BLYP gives δ′-niobium nitride (space group P63/mmc) (+2.25% shear deformation between [0001] and [1-100]) an average DOS within approximately ±0.2 eV of the Fermi level of 0.221 states/eV per atom, an average electron speed at the Fermi level of 4.099 10⁵ m/s, a strain energy of 2.963 meV per atom and a stress in shear of 3.794 GPa.
vdW-DF2 predicts that orthorhombic Sr3TaN3 (space group Cmcm) (remark: doubtful) has an orientationally averaged effective hole mass (harmonic average) of 1.296 mₑ.
BEEF-vdW gives hexagonal Nb2Co3Ge (space group P63/mmc) a theoretical bandgap energy of 0.00 eV.
r²SCAN gives trigonal IrRu4Ag (space group P3m1) a mean atomic volume of 14.2 Å³/atom.
GGA-PBEsol gives hexagonal NaInBiH (space group P63mc) a ΔHf of -0.10 eV/atom.
GGA-PBEsol predicts that monoclinic Ni5CoCu4Bi2 (space group Cm) has a ΔHf of 0.17 eV/atom.
HSE06@PBE predicts that monoclinic zirconia (uniaxial strain ∥ [001]: -4.5%, transverse dimensions constant) has a theoretical direct band gap of 5.931 eV. Measurements on unstrained ZrO2 (monoclinic, P21/c) find a smallest direct gap of 5.3 eV (electron energy loss spectroscopy).
HSE predicts that rhombohedral GdInSe2 (space group R-3m) has a highest spin moment of any atom of 6.875 Bohr magnetons.
HSE06+D3(BJ) gives monoclinic C4MnNTe5 (space group C2/c) a theoretical bandgap energy of 0.00 eV.
PBEsol+DMFT gives orthorhombic vanadium carbide (VC) (space group Cmcm) a largest screened d-shell local moment in the paramagnetic phase of 0.081 Bohr magnetons, a largest instantaneous d-electron local moment of 1.751 Bohr magnetons and a QP mass enhancement of 1.171.
mBEEF predicts that rhombohedral BaSr2Sc4O9 (space group R-3m) has a mean atomic volume of 14.4 Å³/atom.
GGA-PBEsol gives Pt3Au2Ga2 (space group R-3m) a mean atomic volume of 16.2 Å³/atom.
r²SCAN+D3(BJ) predicts that monoclinic ordered ZrI2Br0.5Cl0.5 (space group Pm) has a mean atomic volume of 36.4 Å³/atom.
HISS gives orthorhombic Be8HfSc3 (space group Fmmm) a theoretical bandgap energy of 0.00 eV.
rev-vdW-DF2 gives SnPt4SSe9 (space group P3m1) a mean atomic volume of 21.5 Å³/atom.
r²SCAN gives cubic perovskite LaCuO3 (P = 4 GPa) a mean atomic volume of 11.1 Å³/atom. In the lab, LaCuO3 (P4/mmm) at ambient pressure shows a volume of 11.59 Å³/atom (diffraction).